{"compound": "Pd7Si", "space_group": "Fm-3m", "method": "PBEsol", "mean atomic volume [Å³/atom]": 14.3}
{"compound": "FeIn5Rh4", "space_group": "P4/mmm", "method": "PBEsol", "mean atomic volume [Å³/atom]": 16.1}
{"compound": "S", "space_group": "C222_1", "method": "BEEF-vdW", "mean atomic volume [Å³/atom]": 30.8, "measured": "S (Fddd): volume 26.15 Å³/atom (293 K, diffraction)"}
{"compound": "C15 HfW2", "method": "HSE06", "mean atomic volume [Å³/atom]": 18.2, "measured": "volume 18.28 Å³/atom (diffraction)"}
{"compound": "BSnZr2", "space_group": "R-3m", "method": "r2SCAN+rVV10", "mean atomic volume [Å³/atom]": 19.3}
{"compound": "C3H5F5NNb", "space_group": "Pna21", "method": "PET-MAD-S 1.6+D3(BJ) (machine-learned potential)", "mean atomic volume [Å³/atom]": 12.9}
{"compound": "Au3FO4S", "space_group": "P-43m", "method": "r2SCAN", "mean atomic volume [Å³/atom]": 14.3}
{"compound": "GeS2Sc2Te2", "space_group": "Imm2", "system": "uniaxial strain ε = +1.5% along [010]", "method": "PBEsol", "mean atomic volume [Å³/atom]": 24.3}
{"compound": "Cd2Se5Sn2Zn", "space_group": "R3m", "system": "under 1.5 GPa", "method": "PBEsol", "mean atomic volume [Å³/atom]": 22.5}
{"compound": "wolframite InTaO4", "space_group": "P2/c", "method": "HSE06", "mean atomic volume [Å³/atom]": 12.1, "measured": "volume 11.98 Å³/atom (diffraction)"}
{"compound": "Au6InSb", "space_group": "Pmm2", "system": "uniaxial strain ε = +3% along [100]", "method": "PET-MAD-S 1.6 (machine-learned potential)", "remark": "doubtful: it relaxed to a cell whose proportions differ from the given one's by over 8%", "mean atomic volume [Å³/atom]": 19.1}
{"compound": "Ga5Al3TeSe7", "space_group": "P3m1", "system": "at 3 GPa", "method": "r2SCAN+D3(BJ)", "mean atomic volume [Å³/atom]": 23.4}
{"compound": "ordered ZrPtSe2.5Te1.5", "space_group": "P3m1", "method": "rev-vdW-DF2", "mean atomic volume [Å³/atom]": 24.8}
{"compound": "Ni2PdPt2Ru", "space_group": "I-4m2", "method": "PBEsol", "mean atomic volume [Å³/atom]": 13.2}
{"compound": "B11 AuTi", "space_group": "P4/nmm", "method": "LDA", "mean atomic volume [Å³/atom]": 16.1, "measured": "AuTi (Pm-3m): volume 17.23 Å³/atom (diffraction)"}
{"compound": "Ga4GeSb2Se", "space_group": "I-42m", "method": "r2SCAN", "mean atomic volume [Å³/atom]": 26.3}
{"compound": "ErRu2GeC", "space_group": "Cmcm", "method": "PBEsol", "mean atomic volume [Å³/atom]": 15.2}
{"compound": "Co3IrNi", "space_group": "Imm2", "system": "+2% biaxial strain parallel to (010)", "method": "rVV10", "mean atomic volume [Å³/atom]": 12.1}
{"compound": "InPd6V", "space_group": "P4/mmm", "method": "PBEsol", "mean atomic volume [Å³/atom]": 14.8}
{"compound": "BiS3Sc4", "space_group": "I4/mmm", "system": "uniaxial strain ε = -1% along [110]", "method": "PBEsol", "mean atomic volume [Å³/atom]": 19.5}
{"compound": "BaPRu2Si", "space_group": "I4mm", "method": "PBEsol", "mean atomic volume [Å³/atom]": 19.3}
{"compound": "CaPbTe2", "space_group": "P4/mmm", "method": "SG4", "mean atomic volume [Å³/atom]": 32.3}
{"compound": "AlCo2Ga2", "space_group": "P-3m1", "method": "LDA", "mean atomic volume [Å³/atom]": 12.9}
{"compound": "ordered GaAs0.5Sb0.5", "space_group": "Fdd2", "system": "I-4 ordering", "method": "r2SCAN", "mean atomic volume [Å³/atom]": 25.6}
{"compound": "Pd2Ta3", "space_group": "I4/mmm", "system": "-3% biaxial strain parallel to (100)", "method": "r2SCAN", "mean atomic volume [Å³/atom]": 16.5}
{"compound": "F3Pd", "space_group": "R-3c", "method": "PET-OMat-S (machine-learned potential)", "mean atomic volume [Å³/atom]": 13.8, "measured": "volume 12.78 Å³/atom (diffraction)"}
{"compound": "Ir2AgCu3Al2", "space_group": "R3m", "system": "+1% biaxial strain in the (0001) plane", "method": "PET-MAD-S 1.6 (machine-learned potential)", "mean atomic volume [Å³/atom]": 13.5}
{"compound": "C7H6N4S", "space_group": "P-1", "method": "r2SCAN+rVV10", "mean atomic volume [Å³/atom]": 10.5, "measured": "volume 11.13 Å³/atom (100 K, diffraction)"}
{"compound": "InGa2B3As6", "space_group": "P3m1", "method": "r2SCAN", "mean atomic volume [Å³/atom]": 18.9}
{"compound": "ordered ZnTe0.5Se0.5", "space_group": "P-4m2", "method": "Stillinger-Weber (force field)", "mean atomic volume [Å³/atom]": 25.6}
{"compound": "Co13Ti3", "space_group": "P-6m2", "method": "r2SCAN", "remark": "doubtful", "mean atomic volume [Å³/atom]": 11.4}
{"compound": "B2GeHgO6", "space_group": "R-3", "system": "-2.25% biaxial strain parallel to (11-20)", "method": "r2SCAN", "mean atomic volume [Å³/atom]": 9.8}